Computed values

Compound & Space group & Case & Theory & Theoretical electronic band gap [eV] & experiment \\
\hline
NaLuTi$_2$O$_6$ & Amm2 & - & r²SCAN+rVV10 & 2.87 & - \\
rock-salt lead sulfide & - & - & optB86b-vdW & 0.40 & band gap 0.41 eV (cubic, 298 K) \\
ordered Hf$_{0.5}$Zr$_{0.5}$O$_2$ & Cmmm & +1.6% uniaxial strain along [001] & GW (G0W0 from PBE) & 5.24 & - \\
ordered Ga$_{0.5}$Al$_{0.5}$N & P3m1 & +1.5% uniaxial strain along [0001] & HSE06@PBE & 3.68 & - \\
ordered Mg$_{0.5}$Zn$_{0.5}$O & R-3m & - & PBEsol & 2.55 & Mg0.5Zn0.5O (alloy, P63mc): band gap 4.5 eV (film) \\
otavite (CdCO3) & R-3c & -1.2% biaxial strain in the (10-10) plane & PBE & 2.66 & - \\
Ba$_2$SO & P4/mmm & - & HSE06@PBE & 3.03 & - \\
SiVN$_2$F$_2$ & Pm & - & PBEsol & 0.00 & - \\
In$_6$N$_5$P & Cm & - & rev-vdW-DF2 & 0.00 & - \\
HfSi5N8 & Pm & - & PBEsol & 2.75 & - \\
MgPd$_6$Au & P4/mmm & +4.5% biaxial strain in the (110) plane & vdW-DF-C09 & 0.00 & - \\
titanium orthosilicate (TiSiO$_4$) & P2 & - & PBEsol & 3.57 & - \\
ordered W$_{0.5}$Mo$_{0.5}$Te$_2$ & P-3m1 & +2% uniaxial strain along [0001] & HSE06@PBE & 1.14 & - \\
W2TiGeSi5 & I4mm & - & r²SCAN+rVV10 & 0.00 & - \\
WNb$_2$ & Fmmm & - & PBEsol & 0.00 & - \\
HfZr$_2$S$_6$ & P-3m1 & -4.5% biaxial strain in the (0001) plane, other dimensions held & HSEsol & 0.00 & - \\
SnO2 & P6222 & - & PBE+D3 & 1.77 & SnO2 (P42/mnm): band gap 3.6 eV (n-type) \\
NaLiTa$_2$O$_6$ & R3 & -4.5% uniaxial strain along [11-20] & PBE & 3.32 & - \\
Al4In7GaN12 & P3m1 & - & HSE03 & 1.36 & - \\
ordered In$_{0.4}$Ga$_{0.6}$As & R3m & -0.75% biaxial strain in the (0001) plane & PBEsol & 0.00 & In0.4Ga0.6As (alloy, F-43m): band gap 0.9 eV (polycrystal, direct, n-type, extrapolated to 0 K, optical absorption) \\
InAlO$_3$ & P6$_3$/mmc & +1.5% biaxial strain in the (0001) plane & HSE06@PBE & 3.84 & - \\
YSc$_6$InN$_8$ & Cmmm & +1.5% biaxial strain in the (001) plane & vdW-DF-cx & 0.37 & - \\
wurtzite zinc oxide & P6$_3$mc & +3% uniaxial strain along [0001] & r2SCAN & 1.19 & unstrained ZnO (P63mc): band gap 3.3 eV (298 K) \\
Li$_2$ZnTiH$_8$ & P-1 & at 10 GPa & LAK & 0.28 & - \\